Calculated properties

| compound | symmetry | case | theory | result | lab value |
|---|---|---|---|---|---|
| NaLiBe2N2 | #20 | - | r2SCAN+rVV10 | theoretical band gap 1.57 eV | - |
| Ba2BiRuO6 | #148 | - | r2SCAN | mean atomic volume 15.2 Å³/atom | Ba2BiRuO6 (Cmcm): volume 15.85 Å³/atom (293 K, diffraction) |
| Pd2TlBi | #129 | - | PBE | crystal density 10.64 g/cc; energy relative to the most stable decomposition products 198 meV/atom; atomization energy per atom 3.04 eV atom⁻¹; total density of states (TDOS) at E_F 0.62 per eV per atom | - |
| Ca2OsH6 | #225 | - | PBE | crystal density 4.83 g/cc; energy relative to the most stable decomposition products -221 meV/atom; atomization energy per atom 3.47 eV atom⁻¹ | - |
| cubic spinel CoFe2O4 | - | - | HSE06 | HSE06 band gap 1.70 eV | - |
| CrNb2O6 | Cmmm | - | r2SCAN+U | formation energy per atom -2.65 eV atom⁻¹ | - |
| PbSnF8 | #12 | - | r2SCAN | crystal density 5.46 g/cc; energy relative to the most stable decomposition products 26 meV/atom; atomization energy per atom 3.63 eV atom⁻¹ | - |
| RbMgPdF5 | Imma | - | r2SCAN+rVV10 | bulk elastic modulus 51 GPa | - |
| La2LuAl3 | #194 | - | r2SCAN | crystal density 5.83 g/cc; energy relative to the most stable decomposition products 22 meV/atom; atomization energy per atom 4.26 eV atom⁻¹; total density of states (TDOS) at E_F 0.50 per eV per atom | - |
| orthorhombic Co3V2O8 | - | - | r2SCAN+U+rVV10 | theoretical band gap 2.37 eV | - |
| Cs2CuHg2O4 | #2 | - | r2SCAN+rVV10 | total magnetic moment per atom 0.00 μB/atom | - |
| GdLuS3 | #62 | - | r2SCAN | crystal density 6.18 g/cc; energy relative to the most stable decomposition products 16 meV/atom; atomization energy per atom 5.77 eV atom⁻¹ | - |
| Ba2CrS4 | #63 | - | r2SCAN | crystal density 3.60 g/cc; atomization energy per atom 4.41 eV atom⁻¹ | - |
| Ni5ZnAl2 | #25 | - | r2SCAN | formation energy per atom -0.41 eV atom⁻¹ | - |
| Sr4Co2Fe2O11 | #25 | - | r2SCAN | maximum local moment m_max 3.56 Bohr magnetons; magnetization 0.00 T | - |
| LiMnPO5 | #5 | - | r2SCAN+U | maximum local moment m_max 2.50 Bohr magnetons; magnetization 0.00 T; energy change from FM to the most stable non-FM ordering -14 meV per magnetic atom | - |
| NiTiF6 | #148 | - | r2SCAN | G 34.2 GPa; tensile modulus 69 GPa | - |
| CeMgF6 | #84 | - | r2SCAN+U | mean atomic volume 12.4 Å³/atom | - |
| RbAgTe | #194 | - | HSE06 | theoretical smallest direct band-gap energy E_g,dir 1.32 eV | - |
| PrFe2P2 | #139 | - | r2SCAN | G 56.1 GPa; tensile modulus 141 GPa | - |
| mackinawite (FeS) | #129 | - | r2SCAN+rVV10 | total magnetic moment per atom 0.00 μB/atom | - |
| LuIrGe | Pnma | wavelength: 633, thickness: 10 | r2SCAN | metric chroma (C*) 0.00; solar absorptivity of a planar surface 53 %; visible light transmittance of a 10 nm thick film 30 %; hyperbolic bandwidth 0.00 eV | - |
| SrLu2O4 | #63 | - | PBEsol, at 300 K with vibrations | V(300 K) from PBEsol including phonons 14.02 Å³/atom | - |
| Li9Zr2N6 | #5 | - | r2SCAN | formation energy per atom -0.85 eV atom⁻¹ | - |
| CsCrWCl6 | C2 | - | r2SCAN+U | formation energy per atom -1.44 eV atom⁻¹ | - |
| Ba2MgH6 | #164 | - | r2SCAN | mean atomic volume 14.1 Å³/atom | - |
| CrO3 | #12 | - | HSE06 | theoretical band gap 2.55 eV | CrO3 (Ama2): band gap 2.0 eV |
| K10Pd5Cl24 | P4mm | - | HSEsol | mean atomic volume 27.4 Å³/atom | - |
| LuPtIn | #189 | - | PBE | total magnetic moment per atom 0.00 μB/atom | - |
| KSnSb | P63mc | - | HSE06 | theoretical band gap 0.78 eV | band gap 0.54 eV (powder, diffuse reflectance) |
| Co2Pt2Zn | #71 | - | PBE | total magnetic moment per atom 0.00 μB/atom | - |
| AgSbSe2 | #164 | - | HSEsol | theoretical smallest direct band-gap energy E_g,dir 0.79 eV; crystal density 6.90 g/cc; energy relative to the most stable decomposition products 54 meV/atom | AgSbSe2 (halite, Fm-3m): density 6.6 g/cm³ |